First-principles data

formula & space group & case & theory & remark & result & lab value \\
\hline
Nb-Co compound Nb2Co & I4/mcm, no. 140 & - & DFT (PBEsol) & - & lowest zone-centre optic mode frequency (negative when imaginary) 139.8 cm^-1 & - \\
Sr-Au-Zn compound SrAu2Zn & R-3m, no. 166 & - & vdW-DF-cx & - & lowest zone-centre optic mode frequency (negative when imaginary) 79.73 cm^-1 & - \\
HfSnPtSe3S3 & P1, no. 1 & - & r2SCAN meta-GGA & - & calculated VBM–CBM gap 1.26 eV & - \\
aluminum nitride (AlN) & P42/mnm, no. 136 & at 3 GPa & DD-RSH-CAM & - & calculated Eg (direct) 6.160 eV & AlN (F-43m): smallest direct gap 5.93 eV (film, spectroscopic ellipsometry) \\
BePb3S2Te2 & R3m, no. 160 & - & r2SCAN meta-GGA & without LO-TO splitting & highest Γ-point phonon frequency 442 cm^-1 & - \\
Ca-Rh-Al compound Ca2Rh3Al & R-3m, no. 166 & - & DFT (PBEsol) & - & lowest zone-centre optic mode frequency (negative when imaginary) 99.10 cm^-1; ab-plane electron-phonon resistivity at 300 K 31.33 μΩ-cm; 300 K lattice-scattering resistivity along c 22.07 μΩ-cm; electron-phonon coupling parameter 0.360; conduction-electron mean free path at 300 K 6.899 nm & - \\
ZrNbGeS6 & P3m1, no. 156 & - & TPSS & doubtful: it includes the strain energy of another functional's geometry & formation enthalpy -0.92 eV/atom & - \\
AgAlO2 & P63/mmc & - & r2SCAN meta-GGA & - & mass density 6.298 g/cm³; ⟨dNN⟩ 1.965 Å; cell length a 2.880 Å; lattice constant c 12.25 Å; shortest interatomic distance involving Ag 2.110 Å & a = 2.896, c = 12.219 Å (2H, single crystal, X-ray diffraction) \\
cesium titanium selenide (Cs2TiSe3) & Cmcm, no. 63 & -1% biaxial strain in the (010) plane & PET-MAD-S 1.6 (machine-learned potential) & - & mean atomic volume 34.8 A^3/atom & - \\
vanadium molybdenum gallium carbide (VMo3Ga2C2) & P3m1, no. 156 & - & HSE06 hybrid DFT & doubtful: it includes the strain energy of another functional's geometry & formation enthalpy -0.27 eV/atom & - \\
c-BAs & - & +1% biaxial strain in the (110) plane & DFT (PBEsol) & - & mean atomic volume 13.9 A^3/atom & unstrained BAs (F-43m): volume 13.63 Å³/atom (diffraction) \\
Ta-Nb-Au compound TaNb2Au6 & R-3m, no. 166 & at 4 GPa & PBEsol+DMFT & - & largest long-lived d-shell local moment in the paramagnetic state 0.108 μB; max. d-shell μ_inst 1.763 μB; mass enhancement m*/m 1.079 & - \\
barium ruthenium lead oxide (BaRuPb2O6) & R-3, no. 148 & - & DFT (PBEsol) & - & transverse acoustic velocity vT in polycrystalline form 1.596 km/s; Debye temperature from elastic wave velocities 214.8 K & - \\
low-temperature orthorhombic NaCN & Pmmn, no. 59 & - & r2SCAN meta-GGA & - & mean atomic volume 15.6 A^3/atom & - \\
Mg2Zn3Al & R-3m & -0.8% biaxial strain in the (0001) plane & DFT (PBEsol) & - & electronic DOS in a window of about ±0.2 eV centered on the Fermi energy 0.324 states/eV per atom; energy relative to the unstrained structure 0.871 meV/atom; mean biaxial stress (tension positive) -0.924 GPa & - \\
BaPdSiGe2 & I4mm, no. 107 & +2% biaxial strain in the (100) plane & r2SCAN meta-GGA & - & mean atomic volume 21.5 A^3/atom & - \\
ordered Na0.5Li0.5AlTe2 & I-4, no. 82 & - & DFT (PBEsol) & - & static k value 8.5 & - \\
BaYAuTe3 & Cmcm & - & DFT (PBEsol) & - & mean atomic volume 30.6 A^3/atom & - \\
Cd2Zn2S3Se & Amm2 & - & PET-MAD-S 1.6 (machine-learned potential) & - & incompressibility 63 GPa & - \\
PdCu5 & Cmmm & - & WC & - & electronic DOS in a window of about ±0.2 eV centered on the Fermi energy 0.318 states/eV per atom & - \\
K2RhO2F & P-3m1, no. 164 & - & SOGGA11 & - & GH 36.88 GPa; modulus of elasticity (Hill average) 91.63 GPa; elastic stiffness coefficient c11 137.5 GPa; elastic stiffness coefficient c12 30.17 GPa; elastic stiffness coefficient c13 22.67 GPa & - \\
In2TiF6 & C2/m & +4.5% shear strain between [001] and [010] & r2SCAN meta-GGA & doubtful: it relaxed to a cell whose proportions differ from the given one's by over 8% & static k value 26.1 & - \\
Cd2PbZnSTe3 & Amm2 & - & DFT-LDA & without LO-TO splitting & highest Γ-point phonon frequency 220 cm^-1 & - \\
Rb2ZnGeSe4 & I-42m, no. 121 & - & BEEF-vdW & - & electron band mass 0.63 m_0 & - \\
Fe-Ga compound FeGa & P6/mmm, no. 191 & - & DFT-LDA & - & net magnetic moment μ 0.77 μB per atom & - \\
LN-type ZnTiO3 & - & - & PBEsol+U & - & calculated VBM–CBM gap 3.41 eV & ZnTiO3 (R-3): band gap 3.1 eV \\
InGa2Te2Se & Cm, no. 8 & +1.5% biaxial strain in the (001) plane & HSE06+D3(BJ) & - & calculated Eg (direct) 1.712 eV & - \\
half-Heusler ErPtBi & - & +2% biaxial strain in the (001) plane, other dimensions held & HSE06 hybrid DFT & - & net magnetic moment μ 1.00 μB per atom & - \\
RuGe2 & C2/m & at 10 GPa & DFT (PBEsol) & - & mean atomic volume 14.5 A^3/atom & - \\
elpasolite Cs2KAlF6 & - & - & PET-OMAD-S (machine-learned potential) & - & GH 20.05 GPa; modulus of elasticity (Hill average) 51.41 GPa; elastic stiffness coefficient c11 71.59 GPa; elastic stiffness coefficient c12 23.20 GPa; elastic stiffness coefficient c44 17.68 GPa; ν_VRH 0.282 & - \\
Ba4Zn & I4/mmm & - & DFT-LDA & - & electronic DOS in a window of about ±0.2 eV centered on the Fermi energy 1.552 states/eV per atom & - \\
In3SbSeS & Cmcm, no. 63 & - & HISS+SOC & - & electronic DOS in a window of about ±0.4 eV centered on the Fermi energy 0.255 states/eV per atom & - \\